Calculated properties

Within HSE06@PBE, GaAlO3 in R3, no. 146 (+3% (0001) biaxial strain, out-of-plane dimension fixed) is found to have a calculated band gap of 4.92 eV. When GaAlO3 (alloy, R-3c) is measured, the band gap is 6.45 eV (film, XPS energy-loss onset).